According to SevenNet-l3i5 (machine-learned potential), ordered LiTa0.5Nb0.5S3 [R3] has a volume per atom of 19.4 Å^3/atom.
At the DFT-r2SCAN level, hcp thulium (+3% equibiaxial strain in (0001)) shows a density of states within about 0.2 eV of the Fermi energy of 3.315 states/eV per atom, a Fermi-surface average of vF of 1.267 10⁵ m/s, a spin polarization near EF of -54.16 % and a largest single-site spin moment (m_max) of 1.600 Bohr magnetons. Experiment gives unstrained Tm (hexagonal, P63/mmc) an ordered moment of 7 μB (for Tm, neutron diffraction).
At the DFT-PBEsol level, hafnium(IV) silicate [Cmmm] shows a volume per atom of 10.1 Å^3/atom. Measurements on HfSiO4 (I41/amd) find a volume of 10.73 Å³/atom (diffraction).
At the DFT-r2SCAN level, Al3B5N8 [Cm] (+2% [100] uniaxial strain) shows a cell parameter a of 9.868 Å, a length of lattice vector b of 5.489 Å, a c-axis length of 4.827 Å, a volumetric mass density of 3.362 g/cm3, a mean nearest-neighbour (NN) spacing of 1.643 Å and a d_min(B–first shell) of 1.567 Å.
According to rev-vdW-DF2, lead monoselenide [Cmcm] (-1.2% [100] uniaxial strain) has a first-shell Pb bond distance (max.) of 3.091 Å and a mean transverse strain ε_trans of 0.341 %.
According to EAM (force field), PdFe2 intermetallic [P-3m1] has a volume per atom of 12.9 Å^3/atom.
At the PBEsol+D3(BJ) level, a two-dimensional structure of AgGaSSe (remark: doubtful) shows a work function φ of 5.54 eV.
According to DFT-r2SCAN, Cd2HgS3 [I-4m2] (+1% biaxial strain in the (001) plane) has a volume per atom of 25.8 Å^3/atom.
According to DFT (LDA), 2H-metallic silver has a density of states within about 0.2 eV of the Fermi energy of 0.286 states/eV per atom and a Fermi-surface average of vF of 12.40 10⁵ m/s.
At the DFT-PBE level, PbGe9 (lead germanide) [Cm] shows a volume per atom of 25.6 Å^3/atom.
According to DFT-PBE, Ti2NbAl5 intermetallic [Pmm2] has a first-shell Al bond distance (max.) of 2.993 Å.
According to DFT-PBEsol, hexagonal cupric selenide has a volume per atom of 19.5 Å^3/atom. Measurements on CuSe (P63/mmc) find a volume of 19.31 Å³/atom (diffraction).